We ran HSEsol on Pt3HgO6 (space group Cmmm, no. 65) and found that its calculated lowest direct band-gap energy E_dir is 1.108 eV.
We ran HISS on Na2HgSiS4 (space group I-42m, no. 121) (cell parameters taken from Na2HgSiSe4) and found that its calculated lowest direct band-gap energy E_dir is 2.759 eV.
We ran DFT (r2SCAN) on rock-salt AgCl (space group Fm-3m, no. 225) ([111] axis strained uniaxially by +0.8%) and found that its calculated lowest direct band-gap energy E_dir is 3.561 eV. When unstrained AgCl (Fm-3m) is measured, the smallest direct gap is 5.15 eV.
When KLa2NbO6 (space group C2/m, no. 12) (biaxially strained by +1% in the (001) plane) is calculated with DFT-PBEsol, the calculated lowest direct band-gap energy E_dir is 3.808 eV.
When Al2BP2As (space group P3m1, no. 156) is calculated with hybrid DFT (HSE06), the calculated lowest direct band-gap energy E_dir is 2.081 eV.
We ran DD-PBE0 on Hf2TiGeO8 (space group Cmmm, no. 65) (cell parameters taken from Hf2SnGeO8) and found that its calculated lowest direct band-gap energy E_dir is 3.434 eV.
When ZrSn2S2Se4 (space group C2/m, no. 12) is calculated with optB86b-vdW, the calculated lowest direct band-gap energy E_dir is 0.551 eV.
When Mg4Zn3O7 (space group I4/mmm, no. 139) is calculated with AM05, the calculated lowest direct band-gap energy E_dir is 2.888 eV.
When Cd3ZnO4 (space group Pm) (+1.8% shear strain between [001] and [010]) is calculated with mBJ, the calculated lowest direct band-gap energy E_dir is 1.636 eV. As measured, unstrained Cd3ZnO4 (alloy, Fm-3m) has an optical gap of 2.8 eV.
When KClF2 (space group P63/mmc, no. 194) is calculated with hybrid DFT (HSE06), the calculated lowest direct band-gap energy E_dir is 5.269 eV.
We ran HISS+SOC on Ca3Ta2O8 (space group C2/m, no. 12) (cell parameters taken from Ca3V2O8) and found that its calculated lowest direct band-gap energy E_dir is 6.759 eV.
When BaIn2TeSe3 (space group C2, no. 5) (biaxially strained by -1% in the (100) plane) is calculated with hybrid DFT (HSE06), the calculated lowest direct band-gap energy E_dir is 2.649 eV.
When InAlO3 (space group Cmc21, no. 36) is calculated with HSE06+D3(BJ), the calculated lowest direct band-gap energy E_dir is 4.253 eV, the GH is 48.28 GPa, the Hill-averaged Young's modulus is 120.7 GPa and the Poisson's ratio (Voigt–Reuss–Hill average) is 0.249.
We ran optB86b-vdW on AlTaO4 (space group C2/m, no. 12) (cell parameters taken from GaTaO4) and found that its calculated lowest direct band-gap energy E_dir is 4.417 eV.
When Sc3AlN4 (space group C2/m, no. 12) (biaxially strained by -0.75% in the (001) plane) is calculated with DFT-PBEsol, the calculated lowest direct band-gap energy E_dir is 1.338 eV.
We ran hybrid DFT (HSE06) on Ba2O2Te (space group C2/m, no. 12) and found that its calculated lowest direct band-gap energy E_dir is 2.431 eV and its directionally averaged hole effective mass (harmonic mean) is 0.615 m0.